First-principles data

SevenNet-0 (machine-learned potential) run on Nb2TaO6 (101) (P42/mnm), 8.6 Å thick film finished: surface energy = 0.98 J/m²
DFT-HSE06 run on ZrHfCTe (P63mc), point defect Te_{Hf}^×, 32-atom simulation cell, with respect to the elemental phases (remark: doubtful: it includes the strain energy of another functional's geometry) finished: defect formation energy = 5.84 eV
DFT-r2SCAN run on AuLaBaTe3 (P21/m), point defect V_{Te}^× (next to 2 Ba and 3 La), 24 atoms per supercell (remark: doubtful: the moment doesn't fit the electron count, so bands are partly filled on this k-mesh) finished: net spin moment of the cell = 1.249 μB, largest spin moment on one atom = 0.096 μB
DFT-HSE06 run on Pt7PdGe2Si6 (Pm) finished: density of states within about 0.4 eV of the Fermi level = 0.210 states/eV per atom
DFT-r2SCAN run on SnAgNi2 (100) (Ama2), 8.8 Å thick film finished: work function = 4.65 eV
DFT-PBEsol run on AlCo3 (Fm-3m), point defect Cu_{Co} (next to 4 Al and 4 Co), 1 out of 24 finished: density of states within about 0.4 eV of the Fermi level = 1.163 states/eV per atom, spin polarisation near the Fermi level = -64.58 %, net spin moment of the cell = 30.89 μB, largest spin moment on one atom = 1.708 μB
HISS+SOC run on TiLaO3 (001) (C2/m), 11.7 Å thick film finished: calculated smallest direct gap = 0.296 eV [lab value: bulk TiLaO3 (Pnma): band gap 0.2 eV (300 K, optical conductivity)]
DFT-r2SCAN run on GaAuSc (P63/mmc), point defect Au_{Ga}^×, 36 atoms per supercell finished: density of states within about 0.4 eV of the Fermi level = 0.462 states/eV per atom
DFT-PBEsol run on FeB-type TiSi (Pnma), point defect Cd_{Si}, 1 out of 16 finished: substitution energy = 2.71 eV
DFT-PBEsol run on TmAl3 (Pm-3m) finished: energy of formation = -0.40 eV per atom
r2SCAN-L run on Cu2PtSc4Mg (R-3m), point defect V_{Sc}^× (8-fold site), 32 atoms per supercell finished: density of states within about 0.4 eV of the Fermi level = 0.806 states/eV per atom
DFT-PBEsol run on In3B2PAs4 (Imm2) finished: density of states within about 0.2 eV of the Fermi level = 0.083 states/eV per atom
SevenNet-0 (machine-learned potential) run on TiAg5 (P4/mmm) finished: volume = 17.8 Å³ per atom
HISS run on MgLaPd (P-62m), (10-10) surface, 13.2 Å film finished: work function = 2.71 eV
HISS run on Lu2Si2O7 (P21/c), (010) surface, 10.6 Å film finished: electron affinity = 1.93 eV
DFT (LDA) run on ZrMgSe2 (10-10) (P63/mmc), 9.6 Å thick film finished: work function = 4.18 eV
DFT-HSE06 run on ZnAg5Sb (P4/mmm), point defect Li_{Zn}, 1 out of 4 finished: density of states within about 0.4 eV of the Fermi level = 0.317 states/eV per atom
r2SCAN+rVV10 run on Ga2PdRu (Fm-3m), point defect Co_{Ru}, 1 out of 8 finished: substitution energy = 0.56 eV
DFT (LDA) run on tetragonal InAgSe2 (110), 6.4 Å thick film finished: electron affinity = 4.50 eV
AM05 run on Rh5Co (P-3m1), (10-10) surface, 9.2 Å film (remark: doubtful: it includes the strain energy of another functional's geometry) finished: surface energy = 2.83 J/m²
DFT (LDA) run on NiRh2Ta (I4/mmm) finished: density of states within about 0.2 eV of the Fermi level = 1.027 states/eV per atom, mean Fermi velocity = 3.098 10⁵ m/s
DFT-HSE06 run on CaO2 (010) (C2/c), 8.9 Å thick film finished: surface energy = 1.40 J/m²
DFT-PBEsol run on Mg3Zr2 (R-3m) finished: density of states within about 0.4 eV of the Fermi level = 0.802 states/eV per atom, elastic constant C11 = 93.26 GPa, elastic constant C12 = 31.55 GPa, elastic constant C13 = 28.43 GPa, elastic constant C33 = 116.0 GPa, elastic constant C44 = 17.68 GPa
DFT-PBEsol run on CaO3 (Aea2) finished: energy of formation = -1.49 eV per atom
r2SCAN+D3(BJ) run on BiCu2YO2Se2 (P4mm), point defect Ti_{Y}, 1 out of 4 finished: substitution energy = 2.83 eV
DFT-r2SCAN run on CuScSrTe3 (Cmcm), point defect Cu_{Te}^× (3-fold site), 36-atom simulation cell, with respect to the elemental phases finished: defect formation energy = 3.73 eV
DFT-PBEsol run on GaPtSi, (101) slab, thickness ≈ 10 Å, indices referred to the ordered cell, Al substituted for the outermost Ga (remark: doubtful) finished: density of states within about 0.2 eV of the Fermi level = 0.464 states/eV per atom
DFT-PBEsol run on MnCaSb2 (101) (P4/nmm), 11.9 Å thick film (remark: not the ground state) finished: work function = 4.20 eV
MACE-MPA-0 (machine-learned potential) run on Ti6C3O2 (110) (C2/m), 13.0 Å thick film finished: surface energy = 2.64 J/m²
DFT-r2SCAN run on MoNbS3Se (Pm), 2D sheet, N = 2 layers (remark: doubtful) finished: work function = 6.00 eV
DFT-r2SCAN run on Y4AsP2Se (P2/m), S substituting for Se, 1 in 4 finished: substitution energy = -0.38 eV
optB88-vdW run on B4PAs2Sb (R3m), point defect Ge_{B} (next to 4 As), 1 out of 16 (remark: doubtful: it includes the strain energy of another functional's geometry) finished: substitution energy = 2.17 eV